Calculated properties

Q: What does HSEsol give for Ag4SnGe (P1)?
A: The theoretical band gap is 0.0 eV.

Task: estimate the DFT-r2SCAN result for cubic Li3Sb (+1% biaxial strain parallel to (001)).
Answer: theoretical E_g^dir 3.087 eV
In the lab, Li3Sb (Fm-3m) shows a smallest direct gap of 3.1 eV (film, optical).

Task: estimate the MN12-SX result for Nb2MoO8 (P1).
Answer: theoretical E_g^dir 4.092 eV

Task: estimate the vdW-DF3-opt1 result for ZrSe2Cl2 (C2/m).
Answer: ΔE_f -1.5 eV/atom

Q: What does DFT-PBEsol give for Be1 Hg1 Te4 Zn2 (P-42m)?
A: The single-crystal elastic constant C13 is 39.91 GPa, the single-crystal elastic constant C33 is 69.90 GPa, the single-crystal elastic constant C44 is 30.19 GPa, the Poisson's ratio (Hill) is 0.301, the longitudinal sound velocity v_l (polycrystalline) is 3.573 km s⁻¹ and the aggregate shear-wave velocity V_S is 1.907 km s⁻¹.

Q: What does DFT-r2SCAN give for β-HfMo2O8 (C2/c) (+3% [100] uniaxial strain)?
A: The lowest optical-branch frequency at the BZ center (negative for an imaginary mode) is 64.97 1/cm.

Q: What does DFT-PBEsol give for K1 Nb2 O6 Sr1 (P4/mmm)?
A: The ΔE_f is -2.8 eV/atom.

Q: What does PET-OMat-S (machine-learned potential) give for Bi2 Ir1 Li1 O6 (R3) (-2.4% biaxial strain parallel to (11-20))?
A: The lowest optical-branch frequency at the BZ center (negative for an imaginary mode) is 91.50 1/cm.

Q: What does DFT (LDA) give for Ba1 Bi1 (P-6m2)?
A: The volume per atom is 43 Å3/atom.

Q: What does CAM-B3LYP give for N2 O1 Zr2 (I4/mmm)?
A: The theoretical E_g^dir is 6.096 eV.

Task: estimate the DFT-PBEsol result for Mo1 O6 Y3 (R-3).
Answer: maximum local spin moment 1.625 μ_B

Task: estimate the DFT-r2SCAN result for Cd1 O3 Sn1 (R-3c).
Answer: calculated density 7.532 g/cm3, average nearest-neighbor distance ⟨d_NN⟩ 2.086 Å, a-axis length 5.554 Å, c 13.82 Å and shortest Sn–X distance (X any atom) 2.063 Å
Measurements on Cd1 O3 Sn1 (perovskite type, Pnma) find a density of 7.615 g/cm³ (X-ray cell volume).